Computed values

Formula, Space group, System, lab value, Functional, Remark, ω_max(Γ) [cm-1]
tetragonal Hf5Ta2, "I4/mmm, no. 139", -, -, PET-MAD-S 1.6 (machine-learned potential), without LO-TO splitting, 155
SrBi2O6, P-31m, at 6 GPa, -, PBEsol, without LO-TO splitting, 594
hexagonal GeNbNi, "P-62m, no. 189", -, -, PBEsol, without LO-TO splitting, 305
tetragonal LiMg2Zr, "P4/mmm, no. 123", -, -, PBEsol, without LO-TO splitting, 317
monoclinic CoCu10Pt, "C2/m, no. 12", at p = 6 GPa, -, PBEsol, without LO-TO splitting, 287
C54 TiGe2, Fddd, -1% uniaxial strain along [001], -, r2SCAN, without LO-TO splitting, 326
monoclinic ordered In0.5Al0.5P0.75Sb0.25, "Cm, no. 8", lattice parameters set to In2Al2As3Sb values, -, r2SCAN, without LO-TO splitting, 382
tetragonal NNi2Si2Sr, "I4/mmm, no. 139", +2% uniaxial strain parallel to [100], -, r2SCAN, without LO-TO splitting, 945
SiH3Br, Pmn21, -, -, HSE06+D3, without LO-TO splitting, 2275
hexagonal Se2Te2VW, "P-6m2, no. 187", -, -, rVV10, without LO-TO splitting, 295
monoclinic ordered Cs0.5Rb0.5AuBrF2, "Cm, no. 8", lattice parameters set to CsRbAu2Cl2F4 values, -, PET-MAD-S 1.6 (machine-learned potential), without LO-TO splitting, 584
4H-Ge, -, (11-20)-plane biaxial strain: +3.6%, unstrained Ge (Fd-3m): highest zone-centre phonon = 301 cm⁻¹ (Raman spectroscopy), LDA, without LO-TO splitting, 273
BaFe2C2, I4/mmm, -3% biaxial strain in the (001) plane, -, PBEsol, without LO-TO splitting, 644
In4NAs3, R3m, -0.8% biaxial strain in the (0001) plane, -, PET-OMat-S (machine-learned potential), without LO-TO splitting, 465
tetragonal CsO4Rb2Re, "I-4, no. 82", -, -, HSE06, without LO-TO splitting, 875
NbVW, P3m1, -, -, MACE-MPA-0 (machine-learned potential), without LO-TO splitting, 240
β-NaFeO2-type GeN2Zn, -, -, "highest zone-centre phonon = 785.9 cm⁻¹ (single crystal, polarized micro-Raman)", PBEsol, without LO-TO splitting, 761
tetragonal Ag2CuSnTe4, "I-42m, no. 121", -, -, LDA, without LO-TO splitting, 193
Rb2TeO3, P321, -0.75% biaxial strain in the (0001) plane, -, r2SCAN, without LO-TO splitting, 772
tetragonal InNbSc, "I4mm, no. 107", -, -, HSE06, without LO-TO splitting, 248
monoclinic BiIMgS2, "C2/m, no. 12", -, -, PBEsol, without LO-TO splitting, 307
orthorhombic BrH2I3Na2, "Fmm2, no. 42", -, -, PBEsol, without LO-TO splitting, 1059
Sc3Au2Cu, P4/mmm, -, -, PBEsol, without LO-TO splitting, 229
triclinic K4NiP2S8, "P-1, no. 2", -, -, r2SCAN, without LO-TO splitting, 593
monoclinic HfNb5, "C2/m, no. 12", -, -, PBEsol, without LO-TO splitting, 198
orthorhombic Mg2O7Si2Sr, "Imm2, no. 44", -, -, r2SCAN, without LO-TO splitting, 885
tetragonal ordered Ba0.5Ca0.5Mg, "P4/mmm, no. 123", -, -, MACE-MPA-0 (machine-learned potential), without LO-TO splitting, 172
tetragonal CHN, "I4mm, no. 107", at p = 4.5 GPa, -, rVV10, without LO-TO splitting, 3093
tetragonal CaS2Sn, "P4/mmm, no. 123", -, -, PET-MAD-S 1.6 (machine-learned potential), without LO-TO splitting, 207
monoclinic BrTeTl3, "C2/m, no. 12", (100)-plane biaxial strain: +1.5%, -, PBEsol, without LO-TO splitting, 104
Pd3Ag, Pm-3m, -, -, EAM (force field), without LO-TO splitting, 206
antiperovskite InNTi3, -, (001)-plane biaxial strain: +2%, -, PBEsol, without LO-TO splitting, 643